Task: estimate the HISS+SOC result for YPt2Ge2 (space group P4/nmm).
Answer: computed bandgap energy 0.00 eV

Q: What does PBEsol give for Ba3Sc2Cu2O5S2 (space group I4/mmm) (-0.5% (110) biaxial strain)?
A: The computed bandgap energy is 1.61 eV.
As measured, unstrained Ba3Sc2Cu2O5S2 (I4/mmm) has a band gap of 3.24 eV (powder, diffuse reflectance).

Task: estimate the r2SCAN+rVV10 result for Ge2H12B2N2 (space group P21/c).
Answer: computed bandgap energy 4.26 eV

Task: estimate the r2SCAN+rVV10 result for Fe2Co2Pd4As3P (space group Fmm2) (applied [010]–[001] shear of +2.4%).
Answer: computed bandgap energy 0.00 eV

Task: estimate the PBEsol result for CaAl2As2 (space group R-3m) (remark: doubtful: the gap is so narrow that the bands may be crossed or inverted).
Answer: computed bandgap energy 0.10 eV

Q: What does PBEsol give for ZrAl6 (space group Fm-3m)?
A: The computed bandgap energy is 0.00 eV.

Q: What does r2SCAN+D3(BJ)-ATM give for GeBr4 (space group I-42m)?
A: The computed bandgap energy is 3.41 eV.

Q: What does BEEF-vdW give for TaPt2S4Te2 (space group C2/m) (+1.5% (001) biaxial strain)?
A: The computed bandgap energy is 0.00 eV.

Task: estimate the r2SCAN result for RuBiO3 (space group Pm-3m).
Answer: computed bandgap energy 0.00 eV

Q: What does vdW-DF-C09 give for IrNiCu3Al5 (space group Cm)?
A: The computed bandgap energy is 0.00 eV.

Q: What does HSE06 give for Nb2V2C3 (space group C2/m)?
A: The computed bandgap energy is 0.00 eV.

Task: estimate the PBEsol result for Cu2HgSnSe2S2 (space group Fmm2) (+1.6% biaxial strain in the (001) plane, other dimensions held).
Answer: computed bandgap energy 0.00 eV

Q: What does SOGGA11 give for CsHg2P (space group I41/amd)?
A: The computed bandgap energy is 0.00 eV.

Task: estimate the HSE06 result for MgBeZn2Se4 (space group I-42m).
Answer: computed bandgap energy 3.15 eV

Task: estimate the HSE06 result for Cs2Li2HfS4 (space group C222).
Answer: computed bandgap energy 4.09 eV

Task: estimate the PBEsol result for Cu4B4TeSSe6 (space group P1).
Answer: computed bandgap energy 1.22 eV